Calculated properties

formula  space group  system  method  remark  result  experiment
Ca(OH)2  P-3m1  -  r2SCANh  -  calculated band gap 5.80 eV  -
CoSb3 skutterudite  -  -  PBE+D3  -  formation energy -0.21 eV per atom  formation enthalpy = -16 kcal/mol (single crystal, 298 K)
alpha-CdSO4  Pmn21, no. 31  -  HSEsol  -  calculated band gap 5.36 eV  -
alpha-Al2O3  R-3c, no. 167  -  AM05  -  longitudinal speed of sound 10.6 km/s; transverse speed of sound 6.25 km/s; Debye temperature 1006 K  longitudinal speed of sound = 11.1 km/s (sapphire, single crystal), transverse speed of sound = 6360 m/s, or 6.36 km/s (ceramic, sample density 3.80 g/cm3), Debye temperature = 980 K (sapphire, approximate, synthetic sapphire)
schreibersite (Fe3P)  -  -  BEEF-vdW  -  formation energy -0.32 eV per atom  formation enthalpy = -164 kJ/mol (298 K)
C15 ZrCr2  -  -  optB86b-vdW  -  isotropic shear modulus 53.4 GPa; isotropic Young's modulus 146 GPa; isotropic Poisson's ratio 0.370; elastic constant C11 254 GPa; elastic constant C12 155 GPa; elastic constant C13 155 GPa  -
K2ZnSn2Se6  P4/ncc  -  vdW-DF3-opt2  -  calculated band gap 1.34 eV  K2ZnSn2Se6 (tetragonal): band gap = 1.71 eV
orthorhombic Ag2PdO2  Immm, no. 71  with r2SCAN cell and atomic positions  LAK  -  calculated band gap 0.46 eV  -
terbium iron garnet (Tb3Fe5O12)  -  -  DFT (PBEsol)  4f moments left out  magnetic moment 0.25 μB per atom  saturation moment per atom = 0.91 μB (garnet, saturation moment at 0 K)
cubic Ni3Si  Pm-3m, no. 221  -  MS2  -  magnetic moment 0.07 μB per atom  -
cubic Ru2TiSi  Fm-3m, no. 225  -  r2SCANh  -  calculated least direct gap 1.21 eV  -
orthorhombic IrS2  Pnma, no. 62  -  DFT (PBEsol)  -  lattice constant a 19.717 Å; lattice constant b 3.575 Å; lattice constant c 5.603 Å  a = 19.791, b = 3.567, c = 5.624 Å (diffraction, on the paper's own axes)
bromargyrite (AgBr)  -  -  vdW-DF-cx  -  formation energy -0.28 eV per atom  formation enthalpy = -100.4 kJ/mol (bromargyrite, 298 K)
cubic Yb2CdS4  Fd-3m, no. 227  -  vdW-DF-cx  in its own antiferromagnetic order  magnetic moment 0.00 μB per atom  -
cubic ZrB12  Fm-3m, no. 225  -  HSE06 hybrid DFT  -  volume 7.7 Å³ per atom  volume = 7.82 Å³/atom (293 K, diffraction)
3R-CuGaO2  -  -  vdW-DF-cx  without LO-TO splitting  highest zone-center phonon 701 cm⁻¹  highest zone-centre phonon = 729 cm⁻¹ (rhombohedral delafossite, Raman spectroscopy)